First-principles data

At the HISS level, fergusonite NbYO₄ (space group C2/c) shows a calculated minimum vertical band gap of 6.292 eV and a hole effective mass m_h* harmonically averaged over directions of 1.657 m₀. As measured, it has an optical gap of 4.3 eV (luminescence excitation spectrum). At the HSE06+D3(BJ) level, triclinic ordered Cd₀.₃₇₅Hg₀.₆₂₅O (space group P1) (at 6 GPa) shows a calculated minimum vertical band gap of 1.542 eV. At the HSE06 level, monoclinic TaNO (space group C2/m) (+1.6% biaxial strain in the (100) plane) shows a calculated minimum vertical band gap of 3.504 eV, a strain energy E_s of 7.877 meV/atom and a mean in-plane stress σ_∥ (positive = tensile) of 6.056 GPa. When unstrained TaNO (C2/m) is measured, the smallest direct gap is 2.59 eV (powder, optical). At the HSE12 level, monoclinic Rb₂AsGeH (space group P2₁/m) (on the lattice of Rb2AsSnH) shows a calculated minimum vertical band gap of 0.626 eV.